When TaNbRu2 [P4/mmm] is calculated with GGA-PBEsol, the cell parameter a is 3.029 Å, the c is 6.788 Å, the volumetric mass density is 12.69 g cm⁻³, the average nearest-neighbor distance is 2.697 Å and the shortest interatomic distance is 2.659 Å. We ran r²SCAN on ScBC [No. 194] and found that its cell parameter a is 2.913 Å and its c is 7.339 Å. When Pd substituting for Cu (16-fold site) in LuCu5 [F-43m] (1 in 20) is calculated with GGA-PBE, the cell parameter a is 7.004 Å, the average distance from the dopant site to its 16 nearest neighbors is 2.942 Å and the per-atom volume change ΔV/V0 is 0.355 %. When MgScSe2I [No. 119] is calculated with GGA-PBEsol, the cell parameter a is 4.260 Å, the c is 15.94 Å, the volumetric mass density is 4.066 g cm⁻³, the average nearest-neighbor distance is 2.650 Å and the shortest interatomic distance is 2.554 Å. When AlCu [No. 123] is calculated with GGA-PBEsol, the cell parameter a is 2.793 Å and the c is 3.353 Å. When a mercury substitutional on indium (next to 1 As and 3 Sb) in CuPt-ordered InAs0.5Sb0.5 (1 out of 14) is calculated with GGA-PBEsol, the cell parameter a is 4.433 Å, the c is 22.05 Å, the average distance from the dopant site to its 4 nearest neighbors is 2.712 Å and the per-atom volume change ΔV/V0 is -0.461 %. When NbP (I41md) is measured, a = 3.332 Å and the density is 6.5 g/cm³ (tetragonal, 298 K). We ran GGA-PBE on NbP [I41md] and found that its cell parameter a is 3.342 Å, its c is 11.45 Å, its volumetric mass density is 6.438 g cm⁻³, its average nearest-neighbor distance is 2.542 Å and its shortest interatomic distance is 2.542 Å. We ran PBE+D3(BJ) on CrVS4 [No. 187] and found that its cell parameter a is 3.069 Å and its c is 11.68 Å. We ran GGA-PBEsol on Sn substituting for Nb in KNaTaNbO6 [Pmmm] (1 in 4) and found that its cell parameter a is 3.981 Å, its cell length b is 5.621 Å, its c is 5.635 Å, its average distance from the dopant site to its 6 nearest neighbors is 2.046 Å and its per-atom volume change ΔV/V0 is 0.991 %. When Li2ZnSi3 [Cm] is calculated with GGA-PBE, the cell parameter a is 7.042 Å, the cell length b is 4.066 Å and the c is 6.562 Å. As measured, CaPd2 (Fd-3m) has a = 7.65 Å (MgCu2 type). We ran GGA-PBE on C15 CaPd2 [No. 227] and found that its cell parameter a is 7.741 Å. When a zinc substitutional on germanium in LaCu2Ge2 [No. 139] (1 out of 10) is calculated with GGA-PBE, the cell parameter a is 4.248 Å, the c is 10.20 Å, the average distance from the dopant site to its 5 nearest neighbors is 2.487 Å and the per-atom volume change ΔV/V0 is 0.184 %. When WVSi4 [P-1] is calculated with GGA-PBEsol, the cell parameter a is 3.170 Å, the cell length b is 4.490 Å, the c is 6.326 Å, the volumetric mass density is 7.410 g cm⁻³, the average nearest-neighbor distance is 2.556 Å and the mean V–neighbor distance (10 nearest neighbors) is 2.563 Å. Measurements on GeTe (R3m) find a = 4.16, c = 10.677 Å (powder XRD) and a density of 6.14 g/cm³. We ran GGA-PBEsol on α-GeTe [R3m] and found that its cell parameter a is 4.160 Å, its c is 10.47 Å, its volumetric mass density is 6.358 g cm⁻³, its average nearest-neighbor distance is 2.830 Å and its shortest interatomic distance is 2.830 Å. When ordered AlTe0.5Se0.5 [No. 160] is calculated with PBE+D3(BJ), the cell parameter a is 3.901 Å, the c is 24.92 Å, the volumetric mass density is 3.953 g cm⁻³, the average nearest-neighbor distance is 2.549 Å and the mean layer spacing is 8.306 Å. When WMoGeSi3 [No. 38] is calculated with r²SCAN, the cell parameter a is 4.577 Å, the cell length b is 4.581 Å, the c is 7.907 Å, the volumetric mass density is 8.746 g cm⁻³, the average nearest-neighbor distance is 2.601 Å and the shortest interatomic distance is 2.575 Å. When N substituting for O (site 3 of 4) in Ca3ZnCu2O6 [P2/m] (4.17% N) is calculated with GGA-PBE, the cell parameter a is 5.055 Å, the cell length b is 3.905 Å, the c is 7.522 Å, the average distance from the dopant site to its 2 nearest neighbors is 1.903 Å and the per-atom volume change ΔV/V0 is 0.210 %. We ran r²SCAN on Bi substituting for Zn in LiNbO3-type ZnGeO3 [R3c] (12.5% Bi) and found that its cell parameter a is 5.117 Å, its c is 13.20 Å, its average distance from the dopant site to its 3 nearest neighbors is 2.238 Å and its per-atom volume change ΔV/V0 is 4.696 %. When NaPt3B (P6/mmm) is measured, a = 5.547, c = 5.504 Å (diffraction). We ran r²SCAN on NaPt3B [No. 191] and found that its cell parameter a is 5.552 Å and its c is 5.535 Å. When a bromine substitutional on selenium (site 2 of 3) in SnPt2Se6 [No. 164] (1 out of 24) is calculated with PBE+D3(BJ), the cell parameter a is 3.798 Å, the c is 15.83 Å, the average distance from the dopant site to its 3 nearest neighbors is 2.899 Å and the per-atom volume change ΔV/V0 is 1.570 %. When ordered In0.25Ga0.75Se [No. 156] is calculated with PBE+D3(BJ), the cell parameter a is 3.830 Å and the c is 16.18 Å. We ran GGA-PBEsol on a sulfur substitutional on nitrogen in ZrN [No. 164] (1 out of 18) and found that its cell parameter a is 3.182 Å, its c is 5.723 Å, its average distance from the dopant site to its 6 nearest neighbors is 2.474 Å and its per-atom volume change ΔV/V0 is 2.322 %. We ran GGA-PBEsol on a chlorine substitutional on oxygen in scheelite-type PbWO4 [No. 88] (1 out of 16) and found that its cell parameter a is 5.536 Å, its c is 12.15 Å, its mean distance between the dopant and the closest atom is 2.367 Å and its per-atom volume change ΔV/V0 is 4.731 %. When Al substituting for Sn (site 4 of 6) in Sn3Si4 [R3m] (5.56% Al) is calculated with GGA-PBE, the cell parameter a is 4.191 Å, the c is 72.94 Å, the average distance from the dopant site to its 4 nearest neighbors is 2.464 Å and the per-atom volume change ΔV/V0 is -1.290 %.